Simulation summary

* Al$_3$BMg$_6$S$_{12}$ in Pm: PET-MAD-S 1.6 (machine-learned potential) heat of formation -1.4 eV per atom
* perovskite RbMnF3 in Pm-3m: PBE+U maximum site-projected spin moment 4.665 μB
* rutile O$_2$Ti, (100) facet, 9.2-Å-thick slab: MACE-MPA-0+D3(BJ) (machine-learned potential) surface energy γ 1.0 J/m2; vs experiment: O2Ti (rutile, P42/mnm): mean surface energy 2.2 J/m² (calorimetry)
* orthorhombic OsB2 in Pmmn: r²SCAN lattice constant a 2.880 Å, length of lattice vector b 4.692 Å, c-axis length 4.082 Å; vs experiment: a = 2.873 Å (powder XRD, on the paper's own axes)